Calculated properties

As measured, NiCl2 (R-3m) has a volume of 20.31 Å³/atom (diffraction). PET-OMat-S+D3(BJ) (machine-learned potential) predicts that CdCl2-type nickel chloride has a V/N of 19.4 Å^3/atom.
DFT-r2SCAN predicts that monoclinic TiVO4 [Pc] ((010) plane strained biaxially by +3%) (remark: doubtful: the average over energy may be far from the value at the Fermi level itself, and can even change the other way) has a spin polarisation of the electronic states near the Fermi level of 99.74 %.
DFT-PBE gives rhombohedral HfNb4C5 [R-3m] ((0001) plane strained biaxially by -1.2%) a lattice strain Δd/d0 of the (0001) planes of 0.797 %.
DFT (LDA) predicts that trigonal Mg5HgS3Te3 [P3m1] has a V/N of 27.7 Å^3/atom.
DFT-r2SCAN gives tetragonal GaAl2PAs2 [I-4m2] a calculated bandgap energy of 1.73 eV.
DFT-PBE predicts that a sheet of SiSe2 (silicon diselenide) has a mean in-plane stiffness (2D Young's modulus) of 88.09 N/m.
r2SCAN+D3(BJ) gives ReSSe [P-3m1] a V/N of 18.7 Å^3/atom.
r2SCAN+D3(BJ)-ATM gives Ruddlesden-Popper Ba3Zr2S7 [I4/mmm] ((001) plane strained biaxially by -1.6%) a hole eff. mass (directional harmonic avg.) of 0.843 m0, a strain energy of 6.711 meV/atom and an average of the two in-plane principal stresses (tension taken as positive) of -2.622 GPa.
PET-OMat-S (machine-learned potential) gives orthorhombic PtNiCu2Al4 [Pmmm] ((001) plane strained biaxially by -3%) a strain energy of 6.337 meV/atom and an average of the two in-plane principal stresses (tension taken as positive) of -2.346 GPa.
DFT-PBEsol predicts that NaAuRe2O8 [I-4] has an electron band mass of 0.71 m0.
DFT-r2SCAN gives hexagonal ScNi6AsP3 [P-6m2] (-1.2% uniaxial strain parallel to [0001]) a density of states within about 0.4 eV of the Fermi energy of 0.516 states/eV per atom.
DFT-PBE gives W3Mo5N8 [Cm] (+1.5% uniaxial strain along [001], other dimensions held) a density of states within about 0.4 eV of the Fermi energy of 0.413 states/eV per atom and a uniaxial tensile stress (negative in compression) of 10.33 GPa.
HSE06@PBE predicts that monoclinic In4Ga2P5As [Pm] ((100) plane strained biaxially by +2%) has a calculated bandgap energy of 0.94 eV.
PET-OMat-S (machine-learned potential) gives orthorhombic B7N2P3As2 [Imm2] an E_f of -0.10 eV per atom.
DFT-r2SCAN gives orthorhombic TiWGe2Si2 [Amm2] a V/N of 14.5 Å^3/atom.
DFT-PBEsol gives Sr2BiTaO6 [R-3] (+1% biaxial strain in the (0001) plane) a strain energy of 2.374 meV/atom and an average of the two in-plane principal stresses (tension taken as positive) of 2.768 GPa.
SevenNet-l3i5 (machine-learned potential) predicts that trigonal NiPt [P-3m1] has a V/N of 14.2 Å^3/atom.
DFT (LDA) gives AlBN2 [Amm2] a V/N of 10.2 Å^3/atom.
CHGNet 0.3.0 (machine-learned potential) gives cubic LaZn [Pm-3m] (in the unit cell of YZn) (remark: without LO-TO splitting) an ω_max(Γ) of 119 cm-1.
SevenNet-0 (machine-learned potential) gives Ti3SiSe8 [C2/m] a V/N of 21.8 Å^3/atom.
DFT-PBE gives trigonal Pb2MgS2Se [P-3m1] (remark: without LO-TO splitting) an ω_max(Γ) of 242 cm-1.
SCAN gives cubic rubidium lead bromide [Pm-3m] a V/N of 40.9 Å^3/atom.
PET-MAD-S 1.6 (machine-learned potential) predicts that InScAlN3 [P3m1] has an elastic stiffness c44 of 56.81 GPa, a ν (Hill average) of 0.323, a speed of sound (longitudinal, polycrystalline) of 7.139 km/s, a transverse wave speed cT in a polycrystalline solid of 3.648 km/s and an elastic-constant Debye temperature TD of 511.7 K.
SevenNet-l3i5 (machine-learned potential) predicts that tetragonal Hf2GeSiO8 [I-4] ((001) plane strained biaxially by +1.6%) has a strain energy of 6.929 meV/atom and an average of the two in-plane principal stresses (tension taken as positive) of 6.709 GPa.
DFT-PBEsol gives orthorhombic PtCu4 [Immm] a density of states within about 0.2 eV of the Fermi energy of 0.365 states/eV per atom, a polycrystalline shear modulus in the Voigt-Reuss-Hill approximation of 60.27 GPa and an aggregate Young's modulus Y (VRH) of 163.4 GPa.
PET-OMAD-S (machine-learned potential) predicts that TaNbC2 [C2] has a V/N of 11.0 Å^3/atom.
DFT-PBE predicts that trigonal MgCd2ZnS4 [P3m1] (ordered, space group P3m1, 30% unlike pairs) (remark: doubtful: it includes the strain energy of another functional's geometry) has an energy relative to the P3m1 ordering with 40% unlike pairs of 0.321 meV/atom.
DFT-PBE predicts that monoclinic NbVW2 [P2/m] (-2.4% uniaxial strain parallel to [010]) has a density of states within about 0.2 eV of the Fermi energy of 0.779 states/eV per atom, an average Fermi velocity of 5.041 10⁵ m/s, a strain energy of 6.110 meV/atom and a uniaxial tensile stress (negative in compression) of -5.358 GPa.
rev-vdW-DF2 gives monoclinic Mo4SeTe7 [Pm] a shortest Se–neighbor distance in the first coordination shell of 2.555 angstrom and a longest Se bond length in the first coordination shell of 2.568 angstrom.
DFT-PBEsol predicts that orthorhombic Cu3TaAs2I2 [Cmm2] ((010) plane strained biaxially by +0.75%) has a hole eff. mass (directional harmonic avg.) of 0.419 m0, a strain energy of 0.577 meV/atom and an average of the two in-plane principal stresses (tension taken as positive) of 0.568 GPa.
WC gives cubic SnHfO3 [Pm-3m] (P = 3 GPa) an electron band mass of 0.24 m0.
In the lab, MgRh2O4 (Fd-3m) shows a = 8.53 Å (spinel). DFT-PBEsol gives spinel MgRh2O4 a volumetric mass density of 6.282 g/cm³, an average nearest-neighbour interatomic distance of 2.019 angstrom, a lattice parameter a of 8.536 angstrom and an avg. NN distance at the Mg site (4 neighbors) of 2.008 angstrom.